Q: What does PBEsol give for Sr2Au2Al intermetallic (Fdd2)?
A: The mean atomic volume is 25.9 Å³/atom.

Q: What does HSE06 give for Cd_Ga (12-fold site) in CaPtGa5 intermetallic (P4/mmm) (1-in-20 replacement)?
A: The electronic density of states near the Fermi level (within about 0.4 eV) is 0.257 states/eV per atom.

Q: What does HSE06 give for the (110) facet of C2Hf2N3Zr3 (I4/mmm) (4.6 Å thick)?
A: The computed energy band gap is 0.00 eV.

Q: What does B1WC give for As_Bi in Bi4Ge3O12 (I-43d) (1-in-8 replacement)?
A: The computed largest eigenvalue gap in the neighborhood of the Fermi level is 4.902 eV and the computed gap between the highest occupied and lowest unoccupied levels is 4.902 eV.
In the lab, undoped Bi4Ge3O12 (eulytite, I-43d) shows a band gap of 4.1 eV (298 K, approximate value).

Q: What does r²SCAN give for Bi_Ta in NaBa3TaO6 (sodium barium tantalum oxide) (R-3c) (1-in-4 replacement)?
A: The unit-cell edge length a is 10.33 Å, the lattice parameter c is 11.98 Å, the ⟨d_NN⟩ (dopant site, 6-fold coordination) is 2.127 Å and the change in average atomic volume is 1.070 %.

Q: What does PBEsol give for Si_i[0] in La2Pt4AlSi3 (lanthanum platinum aluminum silicide) (C222) (30-site supercell)?
A: The electronic density of states near the Fermi level (within about 0.4 eV) is 0.444 states/eV per atom.

Task: estimate the PBEsol result for N_i[0] in Ti5Si (titanium silicide) (R32) (24-site supercell).
Answer: electronic density of states near the Fermi level (within about 0.4 eV) 1.006 states/eV per atom

Task: estimate the r²SCAN+rVV10 result for Ag_Ni (12-fold site) in Ni5InP (nickel indium phosphide) (P4/mmm) (1-in-20 replacement).
Answer: electronic density of states near the Fermi level (within about 0.4 eV) 0.374 states/eV per atom

Task: estimate the MACE-MPA-0 (machine-learned potential) result for Sn_Ti in B2 RuTi (1-in-16 replacement).
Answer: ΔE_sub 0.94 eV

Task: estimate the HSE06 result for the (101) surface of Pd4Si (P4/nbm) (9.1 Å film).
Answer: electronic density of states near the Fermi level (within about 0.2 eV) 0.288 states/eV per atom

Q: What does HSE12s give for Sr2AuSb (strontium gold antimonide) (Fm-3m)?
A: The computed largest eigenvalue gap in the neighborhood of the Fermi level is 0.695 eV and the computed gap between the highest occupied and lowest unoccupied levels is 0.695 eV.

Q: What does HSE06 give for the (100) facet of Ag3AsSe4 (Pmn21) (8.0 Å thick)?
A: The electron affinity (EA) is 3.23 eV.

Task: estimate the r²SCAN result for ZrRuCoGa intermetallic (F-43m).
Answer: mean atomic volume 14.5 Å³/atom

Task: estimate the PBEsol result for ordered HgS0.75Te0.25 (Pm).
Answer: mean atomic volume 27.5 Å³/atom

Q: What does HSE06 give for W_Nb in A15 Nb3Pt (Pm-3n) (1-in-24 replacement)?
A: The electronic density of states near the Fermi level (within about 0.4 eV) is 0.860 states/eV per atom.

Task: estimate the PBEsol result for CsLi2O4RbSi (P-1).
Answer: heat of formation -2.28 eV atom⁻¹

Task: estimate the r²SCAN result for Cd_Zn in SrNiCuZn intermetallic (R3m) (1-in-8 replacement).
Answer: ΔE_sub 0.51 eV

Task: estimate the PET-OMat-S (machine-learned potential) result for BaHo2PdO5 (barium holmium palladium oxide) (P4/mbm).
Answer: mean atomic volume 14.0 Å³/atom
As measured, it has a volume of 13.84 Å³/atom (diffraction).

Q: What does HSE06 give for a neutral Sb-on-P antisite in Ti4N2PSb (P-6m2) (32-atom cell, from the pure elements) (remark: doubtful: it includes the strain energy of another functional's geometry)?
A: The formation enthalpy is 2.20 eV.

Task: estimate the r²SCAN+SOC result for Va_Sn[0] (4-fold site) in La2Rh4CuSn3 intermetallic (P-4m2) (30 atoms per supercell, pure elements as reference) (remark: doubtful: it includes the strain energy of another functional's geometry).
Answer: formation enthalpy 2.14 eV

Task: estimate the r²SCAN result for a neutral Nb vacancy in FeNbF6 (Fm-3m) (32-atom cell) (remark: doubtful: the run may have ended in a false, metastable or unconverged electronic or spin state).
Answer: electronic density of states near the Fermi level (within about 0.4 eV) 0.273 states/eV per atom and spin polarisation near the Fermi level -99.47 %

Task: estimate the HSE06 result for In_Ti[0] in TiPdIn intermetallic (P63/mmc) (36 atoms per supercell, pure elements as reference) (remark: doubtful: it includes the strain energy of another functional's geometry).
Answer: formation enthalpy 0.65 eV

Task: estimate the r²SCAN result for the (001) facet of MnO2 (manganese oxide) (Fd-3m) (4.0 Å thick) (remark: not the ground state).
Answer: largest local magnetic moment (spin contribution) 2.567 μB

Q: What does r²SCAN+rVV10 give for Cr_Sb in rhombohedral Sb2Te3 (R-3m) (1-in-14 replacement)?
A: The total spin magnetic moment of the cell is 3 μB and the largest local magnetic moment (spin contribution) is 3.309 μB.